First-principles data

In experiments on ZnSiAs2 (I-42d), the refractive index is 3.1 (experimental value quoted from a compilation). Within PBE, chalcopyrite ZnSiAs2 (remark: of the electrons alone, at long wavelengths) is found to have a n of 3.63 and an optical birefringence of 0.0537.

Measurements on SnSe (Pnma) find a refractive index of 3.595 (long-wavelength limit, n infinity). α-SnSe was studied in r²SCANh (remark: of the electrons alone, at long wavelengths), where its n equals 3.46 and its optical birefringence equals 0.200.

Experimentally, Sc2O3 (Ia-3) has a refractive index of 1.91. Within HSE06+D3, cubic Sc2O3 (remark: of the electrons alone, at long wavelengths) is found to have a n of 1.98 and an optical birefringence of 0.000.

In experiments on MgMoO4 (C2/m), the refractive index is 1.83 (powder, at 589 nm, middle principal value, grain immersion in white light). Within r²SCANh, wolframite-type MgMoO4 in P2/c (remark: of the electrons alone, at long wavelengths) is found to have a n of 2.07 and an optical birefringence of 0.238.

Experimentally, Li2SO4·H2O (P21) has a refractive index of 1.465 (least principal value) and a size of the birefringence of 0.024 (single crystal, at 1064 nm). Li2SO4·H2O in P2_1 was studied in r²SCANh (remark: of the electrons alone, at long wavelengths), where its n equals 1.47 and its optical birefringence equals 0.0298.

Experimentally, Na2WO4 (Fd-3m) has a refractive index of 1.679 (powder, at 589 nm, grain immersion). spinel Na2WO4 was studied in HSE06 (remark: of the electrons alone, at long wavelengths), where its n equals 1.62 and its optical birefringence equals 0.000.

TbMnO3 in Pnma was studied in HSEsol (remark: of the electrons alone, at long wavelengths), where its n equals 2.21 and its optical birefringence equals 0.0766.

GdFeO3 in Pnma was studied in RPBE (remark: of the electrons alone, at long wavelengths), where its n equals 3.16 and its optical birefringence equals 0.128.

Within HSE06, Dy-211 (BaDy2CuO5) (remark: of the electrons alone, at long wavelengths) is found to have a n of 2.05 and an optical birefringence of 0.0570.

Within RPBE, BiCu3O2(SeO3)2Cl in Pmmn (remark: of the electrons alone, at long wavelengths) is found to have a n of 2.45 and an optical birefringence of 0.655.

When KCoF3 (Pm-3m) is measured, the refractive index is 1.475 (at 589 nm). cubic perovskite KCoF3 (using the r2SCAN+U-optimized structure) was studied in r²SCAN+U with independent particles and HSE06's gap, at 589 nm, where its n equals 1.51 and its optical birefringence equals 0.00208.

olivine-type LiMgPO4 was studied in LDA (remark: of the electrons alone, at long wavelengths), where its n equals 1.66 and its optical birefringence equals 0.0219.

Within HSE06, BaNd2CuO5 in P4/mbm (using the r²SCAN-D3 relaxed structure) (remark: on the structure from r²SCAN+D3, of the electrons alone, at long wavelengths) is found to have a n of 2.11 and an optical birefringence of 0.0229.

Within r²SCAN0, SmAlO3 perovskite (remark: of the electrons alone, at long wavelengths) is found to have a n of 1.94 and an optical birefringence of 0.0322.

When CaMgSi2O6 (C2/c) is measured, the refractive index is 1.695 (powder, white light) and the size of the birefringence is 0.029 (diopside, at 589 nm). CaMgSi2O6 diopside was studied in PBE0 (remark: of the electrons alone, at long wavelengths), where its n equals 1.66 and its optical birefringence equals 0.0328.

BaNd2Ti3O10 in P2_1/m was studied in PBE+D3 (remark: of the electrons alone, at long wavelengths), where its n equals 2.32 and its optical birefringence equals 0.116.

In the lab, MgWO4 (P2/c) shows a refractive index of 2.016 (at 1064 nm, middle principal value, prisms). wolframite-type MgWO4 was studied in r²SCAN0 (remark: of the electrons alone, at long wavelengths), where its n equals 1.94 and its optical birefringence equals 0.172.

As measured, MnFe2O4 (Fd-3m) has a refractive index of 2.3 (jacobsite, at 589 nm). spinel MnFe2O4 in Fd-3m was studied in PBE+U (remark: of the electrons alone, at long wavelengths), where its n equals 2.53 and its optical birefringence equals 0.000.

Experiment gives Sb2Se3 (Pnma) a refractive index of 4.05 (at 1550 nm, crystalline state, ellipsometry). Within r²SCAN+rVV10 with independent particles and G0W0's gap, orthorhombic Sb2Se3 in Pnma (on the r2SCAN+rVV10 structure) (remark: at long wavelengths) is found to have a n of 3.87 and an optical birefringence of 0.672.

Within PBE0, SrGa2O4 in P2_1/c (remark: of the electrons alone, at long wavelengths) is found to have a n of 1.74 and an optical birefringence of 0.0388.

PbHfO3 in Pbam was studied in HSE06+D3 (remark: of the electrons alone, at long wavelengths), where its n equals 2.29 and its optical birefringence equals 0.0342.

rock-salt CaS was studied in HSE06 (remark: of the electrons alone, at long wavelengths), where its n equals 2.11 and its optical birefringence equals 0.000.

Measurements on Y3Al5O12 (Ia-3d) find a refractive index of 1.833 (garnet, single crystal, at 589 nm). Within PBEsol, YAG (Y3Al5O12) (structure from r2SCAN relaxation) (remark: on the structure from r²SCAN, of the electrons alone, at long wavelengths) is found to have a n of 1.92 and an optical birefringence of 0.000.

Experimentally, LiBr (Fm-3m) has a refractive index of 1.78 (rocksalt, single crystal). rock-salt LiBr in Fm-3m (on the r2SCAN structure) was studied in HSE06 (remark: on the structure from r²SCAN, of the electrons alone, at long wavelengths), where its n equals 1.80 and its optical birefringence equals 0.000.

BaSm2ZnO5 in Pnma was studied in B3LYP (remark: of the electrons alone, at long wavelengths), where its n equals 2.01 and its optical birefringence equals 0.0244.

Experiment gives Na2MoO4 (Fd-3m) a refractive index of 1.714. cubic Na2MoO4 was studied in PBE (remark: of the electrons alone, at long wavelengths), where its n equals 1.69 and its optical birefringence equals 0.000.

Experiment gives CaSnSiO5 (C2/c) a refractive index of 1.784 (malayaite, at 589 nm, single value given for biaxial mineral). Within PBE0, CaSnSiO5 in C2/c (remark: of the electrons alone, at long wavelengths) is found to have a n of 1.76 and an optical birefringence of 0.0446.

Ba2ZnSi2O7 in C2/c was studied in B3LYP (remark: of the electrons alone, at long wavelengths), where its n equals 1.69 and its optical birefringence equals 0.0214.

3R-CuAlO2 was studied in revPBE (remark: of the electrons alone, at long wavelengths), where its n equals 2.35 and its optical birefringence equals 0.303.

In the lab, Ca3Al2Si3O12 (Ia-3d) shows a refractive index of 1.744 (grossular garnet, single crystal, at 589 nm). Ca3Al2Si3O12 garnet was studied in LDA (remark: of the electrons alone, at long wavelengths), where its n equals 1.81 and its optical birefringence equals 0.000.

Experimentally, CaSi2B2O8 (Pnma) has a refractive index of 1.633 (danburite, at 589 nm) and a size of the birefringence of 0.006 (danburite, single crystal, at 589 nm). Within revPBE+D3, danburite (CaSi2B2O8) (remark: of the electrons alone, at long wavelengths) is found to have a n of 1.68 and an optical birefringence of 0.00719.

wolframite NiWO4 (using the r²SCAN-D3 relaxed structure) was studied in HSE06 (remark: on the structure from r²SCAN+D3, of the electrons alone, at long wavelengths), where its n equals 2.24 and its optical birefringence equals 0.125.